{"compound": "Ca2WO5", "space_group": "P21/c, No. 14", "method": "HSE06 hybrid DFT", "remark": "without LO-TO splitting", "highest phonon wavenumber at q = 0 (without LO–TO splitting) [cm^-1]": 891}
{"compound": "wurtzite magnesium sulphide", "space_group": "P63mc, No. 186", "method": "r2SCAN meta-GGA", "remark": "without LO-TO splitting", "highest phonon wavenumber at q = 0 (without LO–TO splitting) [cm^-1]": 339, "observed": "MgS (Fm-3m): highest zone-centre phonon 240 cm⁻¹ (infrared spectroscopy)"}